## Cd3MgS2SeTe [Cm]
HSE results
computed band gap Eg: 1.98 eV

## ZrTe2 [R-3m]
HSE12 results
computed band gap Eg: 0.00 eV

## orthorhombic lead chloride, at 8 GPa
DFT-LDA results
computed band gap Eg: 3.15 eV
measured: PbCl2 (orthorhombic, Pnma) at ambient pressure: band gap = 4.86 eV (5 K, from n=1 and n=2 excitons, assumed hydrogenic, exciton series)

## Be2Cd2S3Se [P3m1]
MS2 results
computed band gap Eg: 1.43 eV

## HgSTe3Zn3 [Cm]
DSH results
computed band gap Eg: 1.36 eV

## B4N3P [Pm]
DFT-LDA results
computed band gap Eg: 0.96 eV

## LiCu3 [Pm-3m], +2.4% shear strain between [110] and [001]
GGA-PBEsol results
computed band gap Eg: 0.00 eV

## CdPb4Te5 [R-3m]
GW (G0W0@PBE) results
computed band gap Eg: 0.61 eV

## CaIn2Te4 [I-4]
PBEsol+U results
computed band gap Eg: 1.08 eV

## Ca2AuMg [P4/mmm]
HISS+SOC results
computed band gap Eg: 0.00 eV

## beta-molybdenum diboride [R-3m]
HSE12s results
computed band gap Eg: 0.00 eV
measured: MoB2 (phase not stated): band gap = 0 eV (a metal, no gap)

## Cd2Cs4SiSn [Amm2], on the lattice of Cs4Zn2SnSi
LC-ωPBE+SOC results
computed band gap Eg: 4.27 eV

## CsIrS2 [R3m]
HSE results
computed band gap Eg: 2.36 eV

## AlB2N3 [Cm]
RS-DDH results
computed band gap Eg: 4.40 eV

## Ag2PbS4Zn [I-4]
ωB97X results
computed band gap Eg: 5.37 eV

## CuNi [Pmma], on the lattice of PtCu
mBEEF results
computed band gap Eg: 0.00 eV

## CrRh2Sn [I4/mmm]
MS0 results
computed band gap Eg: 0.00 eV

## TiHfNi [Fmmm], on the lattice of TiTaNi
HSE results
computed band gap Eg: 0.00 eV

## LT-zirconium molybdate, -1% uniaxial strain along [010]
r²SCAN results
computed band gap Eg: 3.61 eV

## NiPd2Ta [P4/mmm], -3.6% biaxial strain in the (001) plane
HSE results
computed band gap Eg: 0.00 eV

## ordered Ba0.75Ca0.25S [Cmmm]
r²SCAN+D3(BJ)+SOC results
computed band gap Eg: 2.40 eV

## AsCaCdSbSr [Cmc21], -2% uniaxial strain along [100]
M11 results
computed band gap Eg: 5.46 eV

## KAuC2 [P4/mmm]
GW (G0W0@HSE06) results
computed band gap Eg: 3.93 eV

## ErPdSb [F-43m]
HSE results
remark: doubtful
computed band gap Eg: 0.26 eV
measured: band gap = 0.28 eV (polycrystal, Arrhenius slope of high-temperature resistivity)

## CuPd5Ti2 [I4/mmm], -3.6% biaxial strain in the (001) plane, other dimensions held
HSEsol results
computed band gap Eg: 0.00 eV

## cubic SrF2 [Fm-3m], started as Pnma
HSE results
remark: doubtful: a label or description may not fit the structure that was computed
computed band gap Eg: 8.95 eV

## CsSnF2Br [Cm], +1.5% uniaxial strain along [010], other dimensions held
HSE results
computed band gap Eg: 3.85 eV

## GeMg4O8Sn [P3m1]
HSE results
computed band gap Eg: 4.46 eV

## S2Se4Ti2Zr [P3m1], on the lattice of ZrSn2S2Se4
HSE06+D3(BJ) results
computed band gap Eg: 0.73 eV

## NaRbSe [P4/nmm]
GAM results
computed band gap Eg: 1.69 eV

## MgZnO2 [Pmmn]
HSEsol results
computed band gap Eg: 4.11 eV
measured: MgZnO2 (alloy, P63mc): band gap = 4.5 eV (film)

## InO7SbY2 [Ama2]
HSE results
computed band gap Eg: 4.39 eV
measured: InO7SbY2 (pyrochlore, Fd-3m): optical gap = 2.62 eV